Simulation summary

According to LAK, a sheet of Tl2O2ClBr (space group Pmm2) (1 layer) (remark: doubtful: it includes the strain energy of another functional's geometry) has a heat of formation of -0.8 eV atom⁻¹.
According to hybrid DFT (HSE06), the (101) surface of Ti5RhSb2 (space group I4/mcm, no. 140) (film thickness 4.6 Å) (remark: doubtful: it includes the strain energy of another functional's geometry) has a surface energy γ of 1.5 J m⁻².
According to DSH, oxygen-site sulfur (site 1 of 3) in strontium orthostannate (space group P42/ncm, no. 138) (substituted fraction x = 1/16) has a calculated maximum bandgap in the neighbourhood of the Fermi energy of 4.894 eV and a calculated energy separation between the highest filled and lowest empty states of 4.894 eV. When undoped Sr2SnO4 (Cmce) is measured, the optical gap is 4.6 eV (roughly, at an unstated temperature, by optical absorption).
According to DFT (r2SCAN), Ba3Ti3PO8 (space group P1, no. 1) (mid pair) has a minimum P–P separation of 2.161 Å.
At the DFT (r2SCAN) level, IrRu4Ni3 (space group P2/m, no. 10) shows a unit cell dimension a of 4.489 Å, a b-axis lattice constant of 2.638 Å, a length of lattice vector c of 8.661 Å, a volumetric mass density of 12.68 g/cm3, an avg. NN distance r_NN of 2.586 Å and an average distance from Ir to its 12 nearest neighbors of 2.619 Å.
At the hybrid DFT (HSE06) level, Rh7Sn (space group Fm-3m, no. 225) shows a density of states within about 0.4 eV of the Fermi energy of 0.738 states/eV per atom.
According to DFT-PBEsol, nitrogen-site carbon (site 2 of 8) in Zn3In2Ge3N8 (space group Pm, no. 6) (substituted fraction x = 1/16) has a substitutional energy of 2.2 eV.
At the DFT (r2SCAN) level, a film, in (001) orientation, of Ir2Rh (around 11 angstroms thick, outermost rhodium swapped out for cobalt) shows a magnetic moment per atom of 0.4 μ_B/atom.
According to hybrid DFT (HSE06), platinum-site gold (next to 9 Cu and 3 Pt) in PtCu (space group Pmc21, no. 26) (substituted fraction x = 1/12) has a substitutional energy of 0.2 eV.
According to HISS, a neutral missing oxygen atom (site 1 of 5) in Zr2O (space group P312, no. 149) (36 atoms/cell) has a density of states within about 0.4 eV of the Fermi energy of 0.267 states/eV per atom.
At the HSEsol level, the (11-20) surface of hexagonal cesium vanadium trichloride (film thickness 10.8 Å) (remark: not the ground state) shows an electron affinity of 2.1 eV.
At the v2-sregTM level, the (10-11) surface of Ag3Al4 (space group R-3m, no. 166) (film thickness 7.6 Å) shows a density of states within about 0.2 eV of the Fermi energy of 0.371 states/eV per atom.
According to r²SCAN+rVV10, tungsten ditelluride (space group P-6m2, no. 187) has a cell volume per atom of 27 Å³ per atom.
At the AM05 level, the (10-10) surface of Sr2Ag3In6 (space group P-62m, no. 189) (film thickness 21.9 Å) (remark: doubtful) shows a density of states within about 0.2 eV of the Fermi energy of 0.384 states/eV per atom.
At the DFT-PBEsol level, YMn3Al4O12 (space group Im-3) (remark: not the ground state) shows a reciprocal of the direction-averaged inverse hole effective mass of 2.414 m₀, a Voigt–Reuss–Hill shear modulus of 136.9 GPa, a Hill-averaged Young's modulus of 341.1 GPa, an elastic stiffness coefficient c11 of 397.7 GPa, an elastic stiffness coefficient c12 of 137.4 GPa and an elastic stiffness coefficient c44 of 141.5 GPa.
At the hybrid DFT (HSE06) level, MgCd2HgTe4 (space group I-42m, no. 121) shows a calculated maximum bandgap in the neighbourhood of the Fermi energy of 1.495 eV and a calculated energy separation between the highest filled and lowest empty states of 1.495 eV.